First-principles data

With DFT-HSE06, we obtain for zinc-blende AlP (#216) ((111) in-plane biaxial strain of -0.8%) a calculated Eg (direct) of 4.083 eV. In experiments on unstrained AlP (zincblende, F-43m), the smallest direct gap is 3.62 eV (298 K). With EAM (force field), we obtain for CuAl (#221) an atomic volume of 14.0 Å³/atom. Measurements on CuAl (C2/m) find a volume of 14.03 Å³/atom (diffraction).